According to DFT (PBE), Ir4La3Si4 (#71) has a volume of 20 Å³/atom. At the r2SCAN meta-GGA level, La2H2Se (#164) shows a formation energy of -1.4 eV/atom. At the r2SCAN meta-GGA level, Be2Ba3Si2O9 (#5) shows a formation energy of -3.1 eV/atom. According to DFT (PBEsol), Au5Pt17Sr3 (#12) has a density of 16.62 g/cm³ and a states at Fermi level of 0.78 per eV per atom. According to r2SCAN+rVV10, Ni3NaO6 (#8) (remark: the magnetic order is undecided) has a largest atomic moment of 0.79 μB, a magnetisation of 0.00 T and a lead of parallel spins over the best other order of -1 meV per magnetic atom. At the r2SCAN meta-GGA level, Co2SiO4 (Fd-3m) shows a capacity for Li down to 1.5 V of 511 mAh/g and a change of volume with Li down to 1.5 V of 54 %. At the r2SCAN meta-GGA level, Fe4As3P (#6) shows a density of 7.46 g/cm³, an energy above competing phases of 34 meV/atom, a cohesive energy of 4.00 eV/atom and a states at Fermi level of 0.08 per eV per atom. At the r2SCAN meta-GGA level, MgPbF6 (#225) shows a volume of 16 Å³/atom. In experiments on MgPbF6 (R-3), the volume is 13.88 Å³/atom (diffraction). At the r2SCAN+U level, CoRbO2 (#46) shows a volume of 16 Å³/atom. At the PBE0 level, Sr2Na2NCl3 (#166) shows a calculated least direct gap of 3.71 eV and a density of 3.14 g/cm³. According to r2SCAN meta-GGA, CoYH3 (#63) has a formation energy of -0.5 eV/atom. At the r2SCANh level, AlZn2CuSe4 (#121) shows a net magnetic moment of 0.0 μB/atom. At the r2SCAN meta-GGA level, AlGaLaH (#109) shows a volume of 18 Å³/atom. According to r2SCAN+rVV10, HgAgNaO2 (#63) has a formation energy of -0.7 eV/atom. According to r2SCAN meta-GGA, CuP2 (#14) has a volume of 16 Å³/atom. Experiment gives CuP2 (P21/c) a volume of 16.14 Å³/atom (diffraction). According to r2SCAN meta-GGA, YCd2 (P-3m1) has a shear modulus of 17 GPa and a Young's modulus of 46 GPa. At the r2SCAN+U level, Mn2CrF6 (C2/m) shows a volume of 13 Å³/atom. According to DFT (PBE), D024 Pd3Hf has a formation energy of -0.9 eV/atom. Experiment gives Pd3Hf (P63/mmc) a formation enthalpy of -354 kJ/mol. According to r2SCAN meta-GGA, FeMg2BaH8 (#164) has a net magnetic moment of 0.0 μB/atom. According to r2SCAN meta-GGA, IrCs3O2 (#136) (remark: the magnetic order is undecided) has a largest atomic moment of 0.85 μB, a magnetisation of 0.13 T and a lead of parallel spins over the best other order of 0.0 meV per magnetic atom. According to r2SCAN+U, FeNa4O2Cl3 (#10) has a largest atomic moment of 3.70 μB, a magnetisation of 0.00 T and a lead of parallel spins over the best other order of -124 meV per magnetic atom. According to r2SCAN+rVV10, NiRbI3 (#194) has a formation energy of -0.8 eV/atom. According to r2SCAN+rVV10, TlGeTe2 (#12) has a shear modulus of 12 GPa and a Young's modulus of 30 GPa. At the DFT (PBE) level, Ag4Lu (#87) shows a net magnetic moment of 0.0 μB/atom.